Calculated properties

Crystal; Space group; Case; Functional; Remark; Polycrystalline longitudinal elastic wave velocity v_l [km/s]; Speed of sound (shear waves, polycrystal) [km/s]; Debye temperature derived from elastic moduli [K]; expt.
yttrium monophosphide; Fm-3m, no. 225; -; MACE-MPA-0 (machine-learned potential); -; 6.355; 3.774; 439.0; -
CIn4N3; Pm-3m, no. 221; -; PET-MAD-S 1.6 (machine-learned potential); -; 5.966; 3.298; 466.8; -
cadmium(II) selenide; Fm-3m, no. 225; -; DFT-r2SCAN; -; 4.073; 2.184; 255.0; CdSe (P63mc): longitudinal speed of sound 3.68 km/s (polycrystal, 295 K, ultrasonic pulse-echo), transverse speed of sound 1.54 km/s (single crystal, 300 K, piezoelectrically active shear mode), Debye temperature 181 K
Al2NiW; Fm-3m, no. 225; -; MACE-MPA-0 (machine-learned potential); -; 5.125; 2.120; 300.1; -
aluminium; Fm-3m, no. 225; -; MEAM (force field); -; 6.621; 3.293; 431.8; longitudinal speed of sound 6.35 km/s (commercial-purity 2S-O), transverse speed of sound 3.13 km/s (polycrystal, commercial purity foil, ultrasonic velocity), Debye temperature 428 K (fcc)
cubic dimagnesium stannide; -; -; AM05; -; 4.839; 2.878; 320.7; Debye temperature 240 K (300 K)
SnGeSi4; C222; -; PET-MAD-S 1.6 (machine-learned potential); -; 6.015; 3.456; 403.0; -
strontium boride; Pm-3m, no. 221; cell parameters taken from LaB6; MACE-MPA-0 (machine-learned potential); -; 9.011; 5.103; 773.9; unstrained SrB6 (Pm-3m): Debye temperature 889 K
CoCs2F6Na; Fm-3m, no. 225; -; PET-OMat-S (machine-learned potential); -; 3.560; 1.888; 244.9; -
strontium tin oxide; Pm-3m, no. 221; cell parameters taken from SrRuO3; MACE-MPA-0 (machine-learned potential); -; 7.508; 4.101; 584.9; -
LuHgSn; F-43m; -; SevenNet-0 (machine-learned potential); -; 2.622; 0.602; 68.52; -
Ru3RhAl4; Im-3m; -; PET-OMat-S (machine-learned potential); -; 6.446; 3.562; 495.8; -
F8PbSr3; Pm-3m, no. 221; -; SevenNet-0 (machine-learned potential); -; 4.471; 2.372; 306.7; -
rocksalt indium(III) arsenide; -; -; PET-OMAD-S (machine-learned potential); -; 3.858; 1.941; 229.1; InAs (F-43m): longitudinal speed of sound 4.28 km/s, transverse speed of sound 2.35 km/s, Debye temperature 249 K (bulk value)
Co2Li11; I-43m, no. 217; -; SevenNet-l3i5 (machine-learned potential); not the ground state; 5.312; 3.079; 399.9; -
NbZn2; Fd-3m; -; DFT-PBEsol; -; 5.801; 3.349; 454.5; -
Co2NiTe4; Fd-3m, no. 227; -; PET-OMat-S (machine-learned potential); -; 4.074; 2.012; 242.9; -
rocksalt zirconium mononitride; -; -; PET-OMAD-S (machine-learned potential); -; 7.532; 4.266; 620.9; Debye temperature 515 K (calorimetric, heat capacity)
rocksalt zinc(II) sulfide; -; -; MACE-MPA-0 (machine-learned potential); -; 5.461; 3.072; 399.7; "ZnS (sphalerite, F-43m): longitudinal speed of sound 5.38 km/s (isotropic polycrystal average), transverse speed of sound 2.56 km/s (mean value for mineral); ZnS (zincblende, F-43m): Debye temperature 315 K"
Au; Fm-3m; -; SevenNet-l3i5 (machine-learned potential); -; 2.904; 0.739; 95.54; longitudinal speed of sound 3240 m/s (293 K, hard-drawn), transverse speed of sound 1.2 km/s (293 K, hard drawn), Debye temperature 170 K (fcc)
cubic Laves phase Au2Na; -; -; MACE-MPA-0 (machine-learned potential); -; 2.816; 1.413; 170.7; -
Ga4MgO8Zn; F-43m, no. 216; -; GFN1-xTB (tight binding); -; 5.314; 2.689; 399.7; -
α-caesium chloride; Pm-3m, no. 221; -; SevenNet-0 (machine-learned potential); -; 2.370; 1.232; 122.8; longitudinal speed of sound 2.82 km/s (CsCl type, 286 K, Hill average from single-crystal constants, ultrasonic pulse), transverse speed of sound 1.586 km/s (CsCl type, 298 K, Hill average from single-crystal constants, ultrasonic pulse), Debye temperature 180 K (calorimetric, approximate high-temperature limit)
CrMnTi2; Fm-3m, no. 225; -; MACE-MPA-0 (machine-learned potential); -; 6.013; 3.084; 432.6; -
CsCl-type GaIr; Pm-3m, no. 221; cell parameters taken from IrAl; DFT-r2SCAN; doubtful: differences from other cells or methods may come from unequal k-meshes, smearings or other settings; 4.888; 2.111; 298.8; -
LaAg; Pm-3m; -; CHGNet 0.3.0 (machine-learned potential); -; 2.805; 0.905; 100.7; Debye temperature 125 K (cubic, calorimetric)
rubidium auride; Pm-3m, no. 221; cell parameters taken from CsAu; PET-OMat-S (machine-learned potential); -; 1.502; 0.911; 86.37; -
GePb; F-43m, no. 216; cell parameters taken from SnGe; MACE-MPA-0 (machine-learned potential); -; 3.552; 1.334; 147.6; -
rock-salt SrO; Fm-3m; -; SevenNet-l3i5+D3(BJ) (machine-learned potential); -; 5.702; 3.387; 432.8; longitudinal speed of sound 5.761 km/s (240 K, Hill average of single-crystal elastic constants), transverse speed of sound 3.423 km/s (rock salt, single crystal, 298 K, Hill average from single-crystal constants, ultrasonic pulse), Debye temperature 438.5 K (rock salt, 296 K, from elastic constants, Hill average of single-crystal elastic constants, ultrasonic pulse)
C15 Laves phase BaPd2; -; -; DFT-PBE; -; 3.516; 1.735; 205.3; -
ScN; Fm-3m; on the lattice of InN; SevenNet-l3i5 (machine-learned potential); -; 7.746; 4.866; 677.2; unstrained ScN (Fm-3m): Debye temperature 721 K
Br4GeSr4; P-43m, no. 215; -; PET-OMat-S (machine-learned potential); -; 2.934; 1.109; 107.8; -